We ran HSE12 on GaTaO4 in P21212 and found that its calculated band gap is 4.92 eV. When GaTaO4 (P2/c) is measured, the band gap is 4.61 eV (powder, diffuse reflectance).
We ran HSE06 on BaCaNH in P6₃mc, no. 186 and found that its calculated band gap is 2.70 eV.
When V₅Al₂C₃ (vanadium aluminum carbide) in R3̄m, no. 166 (under +1.5% shear between [11̄00] and [112̄0]) is calculated with HSE06, the calculated band gap is 0.00 eV.
We ran rVV10 on Pd2SeS3 in P21 (-0.8% biaxial strain in the (001) plane) and found that its calculated band gap is 0.00 eV.
We ran N12-SX on silicon diselenide in P3̄m1, no. 164 and found that its calculated band gap is 1.21 eV. In the lab, SiSe2 (phase not stated) shows a band gap of 2.4 eV.
When potassium tetrachloroaurate(III) in C2/c, no. 15 (at the lattice parameters of RbAuCl₄) is calculated with SCAN+rVV10, the calculated band gap is 2.30 eV.
We ran HSE06 on RaSrO₄ (radium strontium oxide) in C2/m, no. 12 (pressure: 12 GPa) and found that its calculated band gap is 4.29 eV.
We ran HSE06 on niobium diboride in P6₃/mmc, no. 194 and found that its calculated band gap is 0.00 eV. Measurements on NbB2 (AlB2 type, P6/mmm) find a band gap of 0 eV (a metal, no gap).
We ran HSEsol on ErAlH6 in R-3m and found that its calculated band gap is 2.79 eV.
When carbon dioxide in Pbcn, no. 60 (pressure: 1 GPa) is calculated with vdW-DF2, the calculated band gap is 6.25 eV.
When Ba2CdZnO2S2 in P3m1 is calculated with HSEsol, the calculated band gap is 3.13 eV.
When Cs2ReF6 in P-3m1 is calculated with HSE06, the calculated band gap is 4.21 eV.
When Ag₂PdSn intermetallic in P2₁/m, no. 11 (under +4.5% shear between [010] and [100]) is calculated with LAK, the calculated band gap is 0.00 eV.
We ran HSE06 on ordered Sr₁.₅Ca₁.₅Si₅ in C2, no. 5 and found that its calculated band gap is 0.00 eV.
We ran HISS on CaLaAu₂Pb₂ intermetallic in P3̄m1, no. 164 and found that its calculated band gap is 0.00 eV.
When RbKCdO₂ (rubidium potassium cadmium oxide) in I4mm, no. 107 (+3% biaxial strain parallel to (001), zero out-of-plane strain) is calculated with revTPSS, the calculated band gap is 1.76 eV.